Computed values

ScO₄N (space group I4) by r²SCAN+rVV10 => cell volume per atom 12.0 Å³ per atom
ordered La₂Te₁.₅S₁.₅ (space group Pmc2₁) by r²SCAN+rVV10 => theoretical band-gap energy 0.51 eV
Ga₃BN₄ (space group Cm) by r2SCAN meta-GGA => cell volume per atom 9.9 Å³ per atom
Os₃Mn₂Si (space group P-62m) by r2SCAN meta-GGA => formation energy per atom -0.07 eV atom⁻¹
TaSiTe (space group P4/nmm) by r2SCAN meta-GGA => calculated density 8.61 g/cm3, ΔE vs. competing phases 58 meV per atom, E_coh 5.36 eV atom⁻¹, DOS at the Fermi level 0.38 per eV per atom
Al₂YCsSb₂Te₂ (space group P-3m1) by r²SCAN+rVV10 => calculated density 4.70 g/cm3, ΔE vs. competing phases 116 meV per atom, E_coh 3.73 eV atom⁻¹
AlZn₂LiS₄ (space group Pc) by r²SCAN+rVV10 => bulk modulus B 65 GPa
Nd4Ti26N39 (space group C2/m), (001) surface by r2SCAN meta-GGA => workfunction 2.92 eV
Pt₂Sb₃Te (space group Pc) by r²SCAN+rVV10 => net spin moment 0.00 μB per atom
WTl₂O₄ (space group P-3m1) by HSE06 hybrid DFT => theoretical direct gap E_g^dir 4.24 eV
SnPtTh (space group F-43m) by DD-r²SCANH with spin-orbit coupling => DD-r2SCANH minimum direct gap minus fundamental gap 0.09 eV
Ti14Nb5O4N17 (space group P3m1) by r2SCAN meta-GGA => cell volume per atom 10.2 Å³ per atom
ZnCuGeO₄ (space group C222₁) by HSE06 hybrid DFT (remark: the magnetic order is undecided) => largest site-resolved magnetic moment 0.76 μ_B, saturation magnetization 0.16 T, energy change from FM to the most stable non-FM ordering 0.0 meV per magnetic atom
CaMgC₂O₆ (space group P-4n2) by an estimate of Ce³⁺'s light (PBEsol ΔSCF and a learned potential's force constants, scaled to measurement) => estimated E_em (Ce³⁺, 5d→4f) 3.10 eV
Mo₂NiO₇ (space group P2/c) by r²SCAN+U+rVV10 => theoretical direct gap E_g^dir 2.21 eV
Y₄SbTe₄ (space group I4/m), face: (0 0 1) by r2SCAN meta-GGA => ⟨γ⟩_Wulff 0.45 J m-2, area fraction of the dominant facet family in the Wulff shape 53 %, flatness of the crystal's equilibrium form 1.43, crystal elongation from the Wulff construction 1, sphericity of the equilibrium crystal shape 0.84, formation energy of a 5 nm nanoparticle -1.417 eV atom⁻¹
TiFeBa₂O₆ (space group I4/mmm) by r2SCAN meta-GGA => largest site-resolved magnetic moment 3.00 μ_B, saturation magnetization 0.00 T, energy change from FM to the most stable non-FM ordering -15 meV per magnetic atom
Mg₂PbO₄ (space group P4₁22) by r2SCAN meta-GGA => theoretical band-gap energy 2.08 eV
TiScY₂Ge₂ (space group Cmcm) by r2SCAN meta-GGA => cell volume per atom 22.2 Å³ per atom
Au₂W₃C₂ (space group P6₃/mmc) by r2SCAN meta-GGA => net spin moment 0.00 μB per atom
Y₂CsSi₂Te₂ (space group P-3m1), (01-12) face by r2SCAN meta-GGA => E_surf 0.39 J m-2
K₂CaH₄F₈ (space group P4/nnc), (103) face by r2SCAN meta-GGA => IP 8.73 eV
Ca3Fe2Te2O12 (space group I41/acd), (110) surface by r2SCAN meta-GGA (remark: may be polar) => E_surf 1.21 J m-2
HfSnO4 (space group Cmmm) by the study of doping limits (r²SCAN, against HSE06's band edges) => p-type dopability limit above the valence band edge 0.67 eV, upper limit of the Fermi level under n-type doping, measured down from the CBM -0.45 eV